GGA-PBE predicts that rhombohedral Fe2PI (space group R-3m) has a theoretical band gap E_g of 0.00 eV.
rev-vdW-DF2 gives orthorhombic TaMo (space group Cmmm) a cell volume per atom of 16.7 A^3/atom.
GGA-PBEsol gives trigonal TaW2Mo2C5 (space group P3m1) (P3m1 site ordering, fraction of unlike pairs = 20%) a cell volume per atom of 10.4 A^3/atom.
MS2 gives rhombohedral ordered AlSb0.5As0.5 (space group R3m) (under biaxial strain of -2.4% in the (0001) plane) (remark: doubtful: it includes the strain energy of another functional's geometry) an E_strain of 2.218 meV atom⁻¹.
PBE+D3(BJ) gives hexagonal SnReS2Te2 (space group P-6m2) a cell volume per atom of 22.8 A^3/atom.
PET-MAD-S 1.6 (machine-learned potential) predicts that trigonal InVC2 (space group P3m1) (uniaxially strained by -2% along [0001]) has a cell volume per atom of 13.6 A^3/atom.
GGA-PBE gives hexagonal Cs3NbAl2B3 (space group P-62m) a mass per unit volume of 4.170 g/cc, an average nearest-neighbour interatomic distance of 2.717 Å, a cell parameter a of 6.588 Å, a lattice parameter c of 6.124 Å and an average distance from the B site to its 3 nearest neighbors of 2.196 Å.
GGA-PBEsol gives orthorhombic Al3P2As (space group Imm2) a m_h* (harmonic average over directions) of 0.308 m₀, a G_VRH of 43.60 GPa and a Young's modulus (Voigt–Reuss–Hill average) of 111.1 GPa.
PBE+D3 gives Sn2GeSi (space group Cm) an electronic DOS in a window of about ±0.2 eV centered on the Fermi energy of 0.384 states/eV per atom and a mean Fermi velocity ⟨v_F⟩ of 9.021 10⁵ m/s.
rSCAN gives rhombohedral SnSi4CGe4 (space group R3m) (at a pressure of 3 GPa) an electronic DOS in a window of about ±0.2 eV centered on the Fermi energy of 0.090 states/eV per atom.
mBJ predicts that orthorhombic CaBaHf2O6 (space group Amm2) (at the lattice parameters of CaPbHf2O6) has a theoretical lowest direct band-gap energy E_dir of 5.356 eV.
rev-vdW-DF2 gives PbSnBr4 (space group C2/m) a heat of formation of -1.07 eV atom⁻¹.
GFN1-xTB (tight binding) predicts that WMoSe4 (space group P-6m2) (+2.4% biaxial strain in the (0001) plane) has a m_e* of 0.93 m₀.
PBE+U predicts that cuprite dicopper oxide has a theoretical lowest direct band-gap energy E_dir of 0.674 eV. Experiment gives it a band gap of 2.17 eV (cuprite, single crystal, 1.2 K, optical absorption).
GFN1-xTB (tight binding) predicts that monoclinic ordered Ge0.9375Si0.0625 (space group Pm) (uniaxially strained by -3% along [010]) has a cell volume per atom of 23.9 A^3/atom.
WC predicts that cubic zirconium oxide (space group Fm-3m) has a theoretical band gap E_g of 3.34 eV. When it is measured, the band gap is 5.8 eV (cubic fluorite, indirect).